Computed values

Compound, Symmetry, expt., Functional, Bulk elastic modulus [GPa]
SrZn2O3, Immm, -, DFT (r2SCAN), 134
Cu9(PO4)8, P-1, -, r2SCAN+U, 53
3R-AgScO2, -, -, DFT (r2SCAN), 137
rhombohedral BiAlO3, R3c, -, DFT (r2SCAN), 133
Ca3Mn3N5, P-1, -, DFT (r2SCAN), 103
TlFeF6, R-3, -, r2SCAN+U, 25
Li4SrAs2, R-3m, -, r2SCAN+rVV10, 41
tetragonal copper chromite, I41/amd, "bulk modulus 152 GPa (powder, 300 K, diamond-cell X-ray diffraction in helium)", r2SCAN+U, 189
CuC6N2H16Br4, P-1, -, r2SCAN+rVV10, 13
MnIrO4, I41md, -, DFT (r2SCAN), 270
Cu(H2PO2)2, Pbca, -, r2SCAN+rVV10, 23
LaIr2Ga3, Cmcm, -, DFT (r2SCAN), 135